DFT results

With r2SCAN meta-GGA, we obtain for MnNa3Ni2O6 (No. 12) a highest spin moment of any atom of 2.920 Bohr magnetons. With r2SCAN meta-GGA, we obtain for AgBiCoO4 (No. 148) a highest spin moment of any atom of 2.690 Bohr magnetons. With r2SCAN+rVV10, we obtain for Cu3Mg2O5 (No. 44) a highest spin moment of any atom of 0.638 Bohr magnetons. Calculations on CMnNi2W3 (No. 227) with DFT (PBE) yield a highest spin moment of any atom of 2.140 Bohr magnetons. With PBE+U, we obtain for Ag2ZnCrF7 (Imma) a highest spin moment of any atom of 2.920 Bohr magnetons. With r2SCAN meta-GGA, we obtain for Ba2FeO6W (No. 139) a highest spin moment of any atom of 3.670 Bohr magnetons. Measurements on Ba2FeO6W (I4/m) find an ordered moment of 3.49 μB (for Fe, 10 K, neutron powder diffraction). Calculations on ordered MnS0.5Se0.5 (No. 99) (+1.5% biaxial strain parallel to (001)) with r2SCAN meta-GGA yield a highest spin moment of any atom of 3.884 Bohr magnetons. With DFT (PBE), we obtain for Au2MnNi2Sr (No. 62) a highest spin moment of any atom of 3.540 Bohr magnetons. With PBE+rVV10L, we obtain for FeNbO4 (Cmmm) a highest spin moment of any atom of 3.864 Bohr magnetons. With HSE06 hybrid DFT, we obtain for BiGdO8V2 (No. 119) a highest spin moment of any atom of 6.904 Bohr magnetons. With PBE+U, we obtain for FeSnAs2O8 (C2/m) a highest spin moment of any atom of 3.750 Bohr magnetons. With LAK, we obtain for ScBi2FeO6 (R3) (+1.5% biaxial strain in the (0001) plane) (remark: not the ground state) a highest spin moment of any atom of 4.128 Bohr magnetons. Calculations on CaF2I2Mn (No. 166) with DFT (PBE) yield a highest spin moment of any atom of 4.439 Bohr magnetons and a hole effective mass mh* harmonically averaged over directions of 1.804 m_0. With PBE+U, we obtain for NiAs-type MnSe (P63/mmc) (+3% biaxial strain in the (0001) plane) a highest spin moment of any atom of 4.540 Bohr magnetons, a strain energy per atom of 14.10 meV/atom and an average in-plane stress (σxx + σyy)/2 (tensile > 0) of 3.469 GPa. With r2SCAN meta-GGA, we obtain for Mn3O8PbS (No. 43) a highest spin moment of any atom of 4.420 Bohr magnetons. With DFT (PBEsol), we obtain for MnZnS2 (Cm) (+1.5% biaxial strain in the (010) plane, other dimensions held) a highest spin moment of any atom of 4.040 Bohr magnetons, a strain energy per atom of 3.980 meV/atom and an average in-plane stress (σxx + σyy)/2 (tensile > 0) of 2.271 GPa. With PBEsol+U, we obtain for O4TaV (No. 30) a highest spin moment of any atom of 1.872 Bohr magnetons. With PBE+U, we obtain for F15LaMn3 (No. 160) a highest spin moment of any atom of 3.000 Bohr magnetons. With DFT (PBEsol), we obtain for FeO3Sc (No. 155) (remark: not the ground state) a highest spin moment of any atom of 3.754 Bohr magnetons. Experimentally, FeO3Sc (R3c) has an ordered moment of 3.71 μB (for Fe, 5 K, neutron powder diffraction). Calculations on Bi2FeAlO6 (R3) with r2SCAN meta-GGA (remark: not the ground state) yield a highest spin moment of any atom of 4.095 Bohr magnetons. With vdW-DF-cx, we obtain for hcp nickel (AFM, alternating (0001) planes) a highest spin moment of any atom of 0.000 Bohr magnetons. In the lab, Ni (fcc, Fm-3m) shows an ordered moment of 0.6 μB (for Ni, 0 K, neutron diffraction). With RPBE, we obtain for HgBa2FeO4 (P4/mmm) a highest spin moment of any atom of 2.779 Bohr magnetons. Calculations on CrF6Nb (No. 139) ((001)-plane biaxial strain: +4.5%, cell clamped out of plane) with PBE+U yield a highest spin moment of any atom of 3.628 Bohr magnetons, a strain energy per atom of 44.22 meV/atom and an average in-plane stress (σxx + σyy)/2 (tensile > 0) of 7.632 GPa. Calculations on Ag3CoFe2O6 (No. 12) with r2SCAN meta-GGA yield a highest spin moment of any atom of 4.090 Bohr magnetons.